| Formula | Symmetry | Case | expt. | Method | Volume per atom [Å3/atom] |
|---|---|---|---|---|---|
| EuGe2-type BaSi2 | - | P = 0.5 GPa | BaSi2 (P-3m1) at ambient pressure: volume 25.20 Å³/atom (diffraction) | TM | 24 |
| Zr3Ge (zirconium germanide) | Pm-3m, No. 221 | - | - | r2SCAN+rVV10 | 20 |
| CaMgLi intermetallic | I4mm, No. 107 | - | - | DFT (LDA) | 25 |
| HfSb2 (hafnium antimonide) | P4/nmm, No. 129 | - | HfSb2 (Pnnm): volume 24.00 Å³/atom (diffraction) | PET-OMAD-S (machine-learned potential) | 24 |
| Ba3Hf2O7 (barium hafnium oxide) | I4/mmm, No. 139 | biaxial ε_∥ = -0.75%, (100) plane | - | PET-OMat-S (machine-learned potential) | 16 |
| Zr2PtS6 (zirconium platinum sulfide) | P-3m1, No. 164 | uniaxial [1-100] strain of +3% | - | HSE06+D3 | 22 |
| Ta3Nb3As3Sb2P | C2, No. 5 | P = 4 GPa | - | PET-MAD-S 1.6 (machine-learned potential) | 18 |
| AuIn3As2Te2 | P-4m2, No. 115 | P = 6 GPa | - | OFR2 | 28 |